Computed values

Calculations on Ta2W (Fmmm) with DFT (PBEsol) yield an average DOS within approximately ±0.2 eV of the Fermi level of 0.912 states/eV per atom and an average Fermi velocity of 5.684 10⁵ m/s.
With DFT-LDA, we obtain for PdMn2 (P-3m1) (remark: not the ground state) an average DOS within approximately ±0.2 eV of the Fermi level of 1.394 states/eV per atom, an average Fermi velocity of 2.437 10⁵ m/s, a spin polarisation near the Fermi level of 16.61 % and a largest atomic spin magnetic moment of 3.279 Bohr magnetons.
Calculations on a free-standing 2D crystal of ZrSeTe (uniaxial strain εyy = +2%, y in-plane and ⊥ shortest lattice vector) with WC yield an average DOS within approximately ±0.2 eV of the Fermi level of 0.246 states/eV per atom.
With r2SCAN meta-GGA, we obtain for Sr2MgOsO6 (Fm-3m) an average DOS within approximately ±0.2 eV of the Fermi level of 0.305 states/eV per atom, a spin polarisation near the Fermi level of 99.95 % and a largest atomic spin magnetic moment of 1.413 Bohr magnetons.
Calculations on RhCoAl2 (P4/mmm) (+1.5% strain along the [100] axis, no transverse cell relaxation) with DFT (PBE) yield an average DOS within approximately ±0.2 eV of the Fermi level of 0.397 states/eV per atom, an average Fermi velocity of 3.644 10⁵ m/s, a ΔE vs. the undeformed cell of 2.751 meV atom⁻¹ and a σ_uniaxial (tensile > 0) of 4.764 GPa.
Calculations on TiNb2Mo5 (Cm) (-1.6% biaxial strain in the (001) plane) with DFT (PBE) yield an average DOS within approximately ±0.2 eV of the Fermi level of 0.669 states/eV per atom, a ΔE vs. the undeformed cell of 10.11 meV atom⁻¹ and an average in-plane normal stress (+ tensile, − compressive) of -5.877 GPa.
Calculations on BaFe2PBi (I4mm) with DFT (PBEsol) yield an average DOS within approximately ±0.2 eV of the Fermi level of 0.800 states/eV per atom, a spin polarisation near the Fermi level of -16.86 % and a largest atomic spin magnetic moment of 0.172 Bohr magnetons.
When WC (P-6m2) is measured, the shear modulus is 274 GPa (δ-WC, hexagonal), the Young's modulus is 696 GPa (simple hexagonal), the C11 is 720 GPa (single crystal, ultrasonic pulse-echo), the C12 is 254 GPa (single crystal, ultrasonic pulse-echo) and the C13 is 267 GPa (single crystal). With DFT (PBEsol), we obtain for hexagonal WC (P-6m2) an average DOS within approximately ±0.2 eV of the Fermi level of 0.145 states/eV per atom, a polycrystalline shear modulus in the Voigt-Reuss-Hill approximation of 297.7 GPa, an isotropic Young's modulus in the Voigt–Reuss–Hill (VRH) scheme of 719.0 GPa, a C11 of 738.8 GPa, a C12 of 242.4 GPa and a C13 of 187.9 GPa.
With DFT (PBE), we obtain for VNbC2 (P4/mmm) an average DOS within approximately ±0.2 eV of the Fermi level of 0.527 states/eV per atom and an average Fermi velocity of 4.993 10⁵ m/s.
Calculations on LuIn3 (Pm-3m) with DFT (PBE) (remark: doubtful) yield an average DOS within approximately ±0.2 eV of the Fermi level of 0.414 states/eV per atom.
Calculations on PbVCSn (P3m1) (in the PbSiCSn lattice) with DFT (PBEsol) yield an average DOS within approximately ±0.2 eV of the Fermi level of 0.728 states/eV per atom, an average Fermi velocity of 2.692 10⁵ m/s, a spin polarisation near the Fermi level of 38.13 % and a largest atomic spin magnetic moment of 1.579 Bohr magnetons.
With r2SCAN meta-GGA, we obtain for WMoRu5Ir (Amm2) (strained +3.6% in shear between [100] and [001]) an average DOS within approximately ±0.2 eV of the Fermi level of 0.811 states/eV per atom, a ΔE vs. the undeformed cell of 10.80 meV atom⁻¹ and a σ_shear of 6.706 GPa.